DFT results

compound & symmetry & system & theory & volume [Å3/atom] & experiment \\
\hline
Ca2CdH6 & I4/mmm & - & SCAN+rVV10 & 11.2 & - \\
NaTiS$_2$ & P$\bar{3}$m1 & at a pressure of 5 GPa & revTPSS & 16.8 & NaTiS2 (R-3m) at ambient pressure: volume 17.87 Å³/atom (diffraction) \\
WV$_2$S$_2$Se$_4$ & P3m1 & without spin polarization & rev-vdW-DF2 & 19.7 & - \\
CaGe4O9 & C2 & +1% biaxial strain in the (010) plane & MACE-MPA-0 (machine-learned potential) & 12.7 & - \\
YScAu$_2$Si$_2$ & P3m1 & - & MS-PBEl & 19.0 & - \\
Y2SiMoO8 & I-4 & - & PBEsol & 11.4 & - \\
CaLaSe$_2$ & P4/mmm & - & r²SCAN+SOC & 27.5 & - \\
CoPt$_2$Al$_5$ & I4/mmm & - & PBEsol & 14.0 & - \\
Ca$_2$PdIrIn & Pmmm & - & PBEsol & 22.0 & - \\
ZrAu$_2$Al & P6$_3$/mmc & - & EAM (force field) & 20.2 & - \\
BaPb2Hf3O9 & Cmmm & - & r2SCAN & 14.1 & - \\
NbTeSe & P$\bar{3}$m1 & - & rVV10 & 25.4 & - \\
V$_2$GaS$_4$ & I4$_1$/amd & -1% [110] uniaxial strain & r2SCAN & 18.2 & - \\
C$_6$H$_2$Br$_2$N$_2$O & P2$_1$2$_1$2$_1$ & at a pressure of 1 GPa & HSE06+D3 & 13.6 & C6H2Br2N2O (P212121) at ambient pressure: volume 13.87 Å³/atom (200 K, diffraction) \\
ordered CdHf$_{0.5}$Ti$_{0.5}$O$_3$ & R3 & +1.5% [0001] uniaxial strain & PET-OMat-S (machine-learned potential) & 13.0 & - \\
ilmenite CdSnO3 & R-3 & - & r2SCAN & 13.1 & - \\